Calculated properties

Cd₆S₃Se₂Te in Cm, #8 / HSE06@PBE / calculated E_g 1.3 eV
Cs2AgYCl6 in Fm-3m / DFT-LDA / calculated E_g 3.5 eV
SrPbSiGeO₆ in Pmmm, #47, ε_biax = +1.5% in the (001) plane / PBE+D3 / calculated E_g 0.2 eV
α-Sr₃P₂O₈ in R-3m, #166, -1% uniaxial deformation along [11-20] / WC / calculated E_g 5.7 eV
ordered Ge₀.₅Si₁.₅C₃ in Cm, #8, ε_biax = -1.2% in the (010) plane / optB88-vdW / calculated E_g 0.0 eV
ordered Sn₀.₁₂₅Si₀.₈₇₅C in P3m1, #156 / r2SCAN meta-GGA / calculated E_g 1.1 eV
ordered Ba₀.₅Sr₀.₅TiO₃ in P4/mmm, #123, in the unit cell of BaSrZr₂O₆ / DFT (PBEsol) / calculated E_g 1.5 eV; vs measured: Ba0.5Sr0.5TiO3 (alloy, Pm-3m): optical gap = 3.96 eV (film)
BaGeO₃ in P6₃/mmc, #194 / HSE06@PBE / calculated E_g 5.5 eV
wurtzite GaN / HSE06 hybrid DFT / calculated E_g 3.2 eV; vs measured: band gap = 3.4 eV (wurtzite, at Γ)
MnPSe₃ in C2/m, #12 / rev-vdW-DF2 / calculated E_g 0.6 eV; vs measured: MnPSe3 (rhombohedral van der Waals layered, R-3): band gap = 2.27 eV (optical absorption)
ordered Si₀.₀₆₂₅Ge₀.₉₃₇₅ in P3m1, #156, ε_biax = -1% in the (0001) plane / rVV10 / calculated E_g 0.0 eV
GeBi2Sb2I2 in R-3m, -2.4% biaxial strain in the (0001) plane / r2SCAN+rVV10 (remark: doubtful: the gap is so narrow that the bands may be crossed or inverted) / calculated E_g 0.1 eV
Ga7AlP8 in P3m1, -2% biaxial strain in the (0001) plane / HSE06@PBE / calculated E_g 2.0 eV
GaAlO₃ (gallium aluminum oxide) in R3, #146 / HSE06@PBE / calculated E_g 5.3 eV; vs measured: GaAlO3 (alloy, R-3c): band gap = 6.45 eV (film, XPS energy-loss onset)
zinc-blende ZnSe in F-43m, #216, ε_biax = -1.5% in the (001) plane / DFT (PBE) / calculated E_g 1.3 eV; vs measured: unstrained ZnSe (F-43m): band gap = 2.58 eV (298 K)
defect chalcopyrite CdGa2Se4 in I-4 / HSE06 hybrid DFT / calculated E_g 2.4 eV; vs measured: band gap = 2.43 eV (defect chalcopyrite, 298 K)
m-HfO₂, (100) biaxial strain, ε_∥ = -1.5%, ε_⊥ = 0 / optB86b-vdW / calculated E_g 4.0 eV; vs measured: unstrained HfO2 (monoclinic, P21/c): band gap = 5.7 eV
Cs₂Se₃ (cesium selenide) in Cmc2₁, #36 / GLLB-SC / calculated E_g 1.7 eV
ordered Zr₀.₅Ti₀.₅Si in Pmmm, #47 / PW91+SOC / calculated E_g 0.0 eV
Cs₃TiF₇ (cesium titanium fluoride) in P4/mbm, #127 / BLYP / calculated E_g 3.1 eV
BiF3 in Pnma / LDA (VWN) / calculated E_g 5.0 eV
LiC in Immm, +4.5% biaxial strain in the (001) plane / SCAN / calculated E_g 4.0 eV
Ta₂Nb₅C₇ (tantalum niobium carbide) in C2/m, #12 / DFT (PBE) / calculated E_g 0.0 eV
SrBiO₂I in Cmcm, #63, ε_biax = +0.5% in the (010) plane / PBE0@PBE / calculated E_g 4.5 eV